Simulation summary

TaGaZn2N4 (I-42m); r²SCAN; volume per atom: 12.2 A^3/atom
TlAgSe (Pnma); HSE; volume per atom: 25.1 A^3/atom [measured: volume 25.11 Å³/atom (diffraction)]
Pd4RbSi4 (I4/m); r²SCAN; volume per atom: 18.2 A^3/atom
Nb2BiLaO8 (C2); r²SCAN; volume per atom: 13.5 A^3/atom
Li4KSb4 (Immm); GGA-PBEsol; volume per atom: 22.9 A^3/atom
AlV5 (P-3m1); r²SCAN; volume per atom: 13.9 A^3/atom
Al46Cu3Rh6 (I4); r²SCAN; volume per atom: 16.2 A^3/atom
Bi4NbTi2Rb (C2/m); r²SCAN; volume per atom: 28.2 A^3/atom